ScInAl2N4 (No. 123); LDA; calculated smallest valence-to-conduction band gap at the same k-point: 0.903 eV
Bi6TeSe5 (No. 156), (0001) plane strained biaxially by -1.5%, remaining dimensions unchanged; GFN1-xTB (tight binding); strain energy E_s: 5.622 meV/atom; average in-plane stress (tensile positive): -2.284 GPa
TaNb5N6 (P-6); r²SCAN; N(E) within ~0.4 eV of E_F: 0.126 states/eV per atom
OsRu3Sb8 (C2/m); PET-OMat-S (machine-learned potential); bulk modulus B: 118 GPa
YScInN3 (I4mm); GGA-PBEsol; average volume per atom: 13 Å3/atom
Al3Ti2 (R-3m); EAM (force field); bulk modulus B: 69 GPa
WMoS4, two-dimensional (2D) nanosheet, uniaxial strain ε_xx = -2%, x ∥ shortest lattice vector; HSE06@PBE; calculated smallest valence-to-conduction band gap at the same k-point: 2.425 eV
La2CoFeO6 (No. 123); optB88-vdW (remark: doubtful: it includes the strain energy of another functional's geometry); ΔH_f: -2.8 eV per atom
HfSSe (No. 156); GW (G0W0@PBE); calculated band gap: 1.3 eV
MnNb2O6 (manganese niobate) (No. 136); GGA-PBEsol (remark: doubtful); harmonic average of the effective mass of holes over crystal directions: 1.092 m0
W2MoSi6 (C222), +3% biaxial strain in the (001) plane; HSE06; calculated band gap: 0.3 eV
Pb3ZrTi2O9 (No. 25), +2% isotropic strain within the (001) plane; PET-MAD-S 1.6 (machine-learned potential); strain energy E_s: 6.606 meV/atom; average in-plane stress (tensile positive): 4.010 GPa
Bi2TiCrO8 (No. 82); PET-MAD-S 1.6 (machine-learned potential); bulk modulus B: 124 GPa
ZrSi3O8 (P-4m2), -3% biaxial strain in the (001) plane; GGA-PBEsol; ε_⊥ (normal to the (001) plane): 4.042 %
TiCoCu2 (No. 99), +1% isotropic strain within the (001) plane; EAM (force field) (remark: doubtful: it relaxed to a cell whose proportions differ from the given one's by over 8%); average volume per atom: 13 Å3/atom
hcp elemental silver (No. 194), -1.5% isotropic strain within the (11-20) plane; rVV10; N(E) within ~0.2 eV of E_F: 0.290 states/eV per atom; avg. Fermi velocity v_F: 13.13 10⁵ m/s; strain energy E_s: 3.798 meV/atom; average in-plane stress (tensile positive): -2.036 GPa
SnSi4C5 (No. 156), ε_[1-100] = -3%, uniaxial; GGA-PBE; unit-cell edge length a: 3.132 Å; length of lattice vector c: 13.19 Å; mass density: 4.234 g/cm3; mean distance to the closest neighbouring atom: 1.908 Å; shortest center-to-vertex distance in the C coordination polyhedron: 1.852 Å; maximum distance from C to its first-shell neighbors: 2.055 Å
Tl2ClBr (No. 123); GGA-PBEsol (remark: doubtful); conduction-band effective mass: 0.22 m0
InSbTe3 (No. 38); LDA; calculated band gap: 0.0 eV
Na2MoO3 (No. 12); optB86b-vdW; N(E) within ~0.4 eV of E_F: 0.347 states/eV per atom
BaAl2SnO6 (No. 121); HSE06@PBE; calculated smallest valence-to-conduction band gap at the same k-point: 2.287 eV
ScNbO4 (scandium niobate) (No. 65); GGA-PBE; unit-cell edge length a: 6.703 Å; cell length b: 6.919 Å; length of lattice vector c: 3.134 Å; mass density: 4.612 g/cm3; mean distance to the closest neighbouring atom: 2.009 Å; shortest center-to-vertex distance in the O coordination polyhedron: 1.967 Å
GeSi11 (No. 156); GGA-PBEsol; calculated smallest valence-to-conduction band gap at the same k-point: 0.841 eV
Mo2S3Te (No. 156), (0001) plane strained biaxially by -4.5%, remaining dimensions unchanged; r²SCAN+D3(BJ); harmonic average of the effective mass of holes over crystal directions: 0.842 m0; strain energy E_s: 70.52 meV/atom; average in-plane stress (tensile positive): -14.04 GPa
Mn2Co4GeSb (No. 166); LDA; average volume per atom: 12 Å3/atom
CuPt-ordered InGaSb2 (R3m), +1% biaxial strain in the (11-20) plane; PET-OMat-S (machine-learned potential); average volume per atom: 34 Å3/atom
rhombohedral trinickel diselenide (No. 155), -1% isotropic strain within the (0001) plane; LDA (remark: without LO-TO splitting); top zone-centre optical mode: 302 cm^-1
Cd3Zn2S3Se2 (No. 160), ε_[1-100] = -4.5%, uniaxial; GGA-PBEsol; average volume per atom: 23 Å3/atom
In2GaAlO6 (No. 8), ε_[100] = +2.4%, uniaxial; LDA; calculated smallest valence-to-conduction band gap at the same k-point: 1.246 eV
InAl5 (No. 10), lattice parameters set to CdAl5 values; LDA (VWN) (remark: doubtful: the k-mesh, or the interpolation on it, may be too coarse); N(E) within ~0.2 eV of E_F: 0.392 states/eV per atom
GaAl2Sb3 (No. 44), under uniaxial strain of +2% in the [010] direction, other dimensions fixed; AM05; conduction-band effective mass: 0.04 m0
ReSTe (No. 216); GGA-PBE; unit-cell edge length a: 10.18 Å; mass density: 8.705 g/cm3; mean distance to the closest neighbouring atom: 2.508 Å; shortest center-to-vertex distance in the Te coordination polyhedron: 2.830 Å; maximum distance from Te to its first-shell neighbors: 2.830 Å; vs experimental value: a = 10.057 Å (diffraction)